Computed values

ordered Zr0.5Ti0.5N [R-3m] by DFT (r2SCAN) => atomic volume 10.8 Å³/atom
Ba4P2FCl [C2/m], (010)-plane biaxial strain: -0.5% by DFT (PBEsol) => atomic volume 31.4 Å³/atom
OsAl2 [I4/mmm], (001)-plane biaxial strain: -1.6% by DFT (PBE) => atomic volume 13.8 Å³/atom
Ag2CuAl9 [P4/mmm], (001)-plane biaxial strain: +2.4% by DFT (r2SCAN) => atomic volume 16.3 Å³/atom
fcc elemental rhodium, under 5 GPa by DFT (r2SCAN) => atomic volume 13.5 Å³/atom; vs measured: Rh (Fm-3m) at ambient pressure: volume = 13.75 Å³/atom (diffraction)
Zr3CrN4 [C2/m], under 10 GPa by DFT (PBEsol) => atomic volume 10.9 Å³/atom
ordered Ge0.75Sn0.25 [P-4m2], +2.4% uniaxial strain parallel to [110] by GFN1-xTB (tight binding) => atomic volume 26.3 Å³/atom
AlB3N4 [P-6m2] by optB86b-vdW => atomic volume 10.7 Å³/atom